Computed values

crystal; space group; theory; volume [Å³/atom]; experimental value
IrHoSr2O6; C2/m, no. 12; r2SCAN; 14; -
C12H16N2O6S2; P21/c, no. 14; r2SCAN+rVV10; 10; -
Pu2NaK3O6; C2/c, no. 15; r2SCAN; 16; -
C4H10Al3FNO13P3; P-1, no. 2; r2SCAN+rVV10; 11; volume 10.92 Å³/atom (293 K, diffraction)
ZnNi2Y5; I4/mcm, no. 140; r2SCAN; 24; -
Zr8C5; R-3m, no. 166; r2SCAN; 16; -
Au3(AsF6)2F6; P21/c; r2SCAN+rVV10; 13; -
AgKO; I4/mmm, no. 139; r2SCAN; 22; volume 22.40 Å³/atom (diffraction)
Cs4Re6C4N4S9; P-1, no. 2; r2SCAN+rVV10; 25; -
NiSr2AsN; P4/mmm, no. 123; r2SCAN; 21; -
Rb2HgI4; P21/m; r2SCAN+rVV10; 44; -
ordered Mg0.5Cd0.5S; I-42d, no. 122; r2SCAN; 24; -
Sr3InO; C2/c; r2SCAN+rVV10; 32; -
Ga5RuU; P4/mmm, no. 123; r2SCAN; 18; -
AgNi2La4; Cmcm, no. 63; r2SCAN; 28; -
Zn2Pd2Ca3P4; P-3m1, no. 164; r2SCAN; 20; -